perovskite KFeF3: calculated and measured properties

Lattice constant a
- calculated, DFT-PBEsol: 4.093 Å
- calculated, DFT (r2SCAN): 4.09 Å
- measured: 4.122 Å (perovskite, 298 K, cubic)
- measured: 4.12 Å (cubic perovskite, 298 K, X-ray powder diffraction)
- measured: 4.121 Å (cubic perovskite)

Volume
- calculated, DFT (LDA): 12.87 Å³/atom
- calculated, DFT-PBEsol: 13.71 Å³/atom
- calculated, DFT (r2SCAN): 13.84 Å³/atom
- measured: 13.98 Å³/atom (diffraction)